1. Ba2CoO4 (P2_1/c): r2SCAN atomic volume 17 Å^3/atom; vs lab value: volume = 16.64 Å³/atom (293 K, diffraction)
2. AlWO5 (P-3): r2SCAN+rVV10 calculated E_gap 1.0 eV
3. Mn5Fe2S8 (I4/mmm): r2SCAN density ρ 4.11 g cm⁻³, decomposition energy ΔE_d (compound minus competing phases) 102 meV atom⁻¹, cohesion energy 4.10 eV/atom, density of states at the Fermi energy 0.24 per eV per atom
4. ScW2Ge (P-1): r2SCAN density ρ 11.54 g cm⁻³, decomposition energy ΔE_d (compound minus competing phases) 77 meV atom⁻¹, cohesion energy 6.33 eV/atom